Simulation summary

crystal	symmetry	system	lab value	functional	remark	result
AlIn2N3	P-3m1	(11-20) surface plane, thickness t = 7.9 Å	-	DFT-LDA	doubtful: it includes the strain energy of another functional's geometry	surface energy 1.9 J/m²
N4V3Zr	Pm-3m	-	-	DFT-LDA	-	density of states within about 0.4 eV of the Fermi level 0.841 states/eV per atom
Cl3CsPd	Ibam	Au-for-Pd substitution (AuPd), 1 out of 8	-	B3LYP	doubtful	calculated widest gap near the Fermi level 2.168 eV
Mo2S3Se	Pmc21	neutral Cu interstitial, 24-atom cell	Mo2S3Se (alloy, P63/mmc): optical gap 1.79 eV (1 layer, photoluminescence)	r2SCAN+D3(BJ)	-	calculated widest gap near the Fermi level 0.678 eV; calculated gap between filled and empty levels 0.000 eV
AlSb	F-43m	-	band gap 1.63 eV (300 K, bulk)	DFT-LDA	-	calculated widest gap near the Fermi level 1.151 eV; calculated gap between filled and empty levels 1.151 eV
Ge3Si2Sn	P21	-	-	HISS	-	density of states within about 0.4 eV of the Fermi level 0.022 states/eV per atom
Al7AsP4Sb2	P1	-	-	DFT (PBEsol)	-	bulk modulus 73 GPa
TaVW4	P4/mmm	neutral Ta antisite on the vanadium site (Ta_V), 24-atom simulation cell, with respect to the elemental phases	-	PET-MAD-S 1.6 (machine-learned potential)	-	formation energy 0.2 eV
Ba2O6RuTa	P4/mmm	neutral H interstitial defect (H_i), 30 atoms per supercell	-	DFT (PBEsol)	-	density of states within about 0.4 eV of the Fermi level 0.196 states/eV per atom; spin polarisation near the Fermi level -24.08 %; net spin moment of the cell 1.956 μB; largest spin moment on one atom 0.610 μB
IrO4Ru	Cmmm	neutral O self-interstitial (O_i), 24-atom simulation cell, with respect to the elemental phases	-	r2SCAN meta-GGA	-	formation energy 3.9 eV
HfMo3Se2Te6	P3m1	Cl-for-Te substitution (ClTe) (site 5 of 6), 1 out of 24	-	HSE06 hybrid DFT	-	density of states within about 0.4 eV of the Fermi level 0.232 states/eV per atom
YNiSiN	P4/nmm	-	-	DFT (PBEsol)	-	lowest optical phonon at the zone centre (negative if imaginary) 139.4 cm⁻¹
Sc4CNO2	I4/mmm	(100) surface, 11.2 Å film	-	vdW-DF-C09	-	calculated band gap 0.0 eV
ordered Cd0.25Zn0.75Se0.5Te0.5	R3m	-	-	r2SCAN meta-GGA	-	calculated band gap 1.1 eV
InAlBP3	Pmn21	(100) surface, 11.1 Å film	-	HSE06 hybrid DFT	-	surface energy 0.6 J/m²
ordered In0.5Al0.5As0.5Sb0.5	P3m1	-	-	revTPSS	-	calculated gap between filled and empty levels 0.136 eV
Ge5Si6Sn	Pm	neutral Li interstitial defect (Li_i), 24-atom simulation cell, with respect to the elemental phases	-	PET-OMat-S (machine-learned potential)	-	formation energy 0.0 eV
AuInPd2Sc4	R-3m	Ni-for-Pd substitution (NiPd), 1 out of 8	-	HSE06 hybrid DFT	-	density of states within about 0.4 eV of the Fermi level 0.507 states/eV per atom
CdHgMgS3	Imm2	-	-	HSE06 hybrid DFT	-	formation energy -0.9 eV per atom
Ba8CaSr2	P-1	neutral Ba vacancy (VBa) (next to 7 Ba and 1 Sr), 33-atom simulation cell, with respect to the elemental phases	-	PET-MAD-S 1.6 (machine-learned potential)	-	formation energy 0.8 eV
OSe2SnY	P4/nmm	neutral Se antisite on the Sn site (SeSn), 30-atom simulation cell, with respect to the elemental phases	-	rVV10	-	formation energy 1.4 eV
HfI6Na2	-	neutral Na vacancy (VNa) in a sheet, 36 atoms per supercell	-	r2SCAN meta-GGA	-	height between the outermost atoms 3.378 Å; mean outward shift of the defect site's first shell of neighbours -0.065 Å; largest shift of a host atom 0.073 Å
sanguite (Cl3CuK)	P21/c	-	-	OFR2	not the ground state	largest spin moment on one atom 0.520 μB
CuNb2Si2	Immm	(100) surface plane, thickness t = 3.7 Å	-	r2SCAN meta-GGA	-	density of states within about 0.2 eV of the Fermi level 0.947 states/eV per atom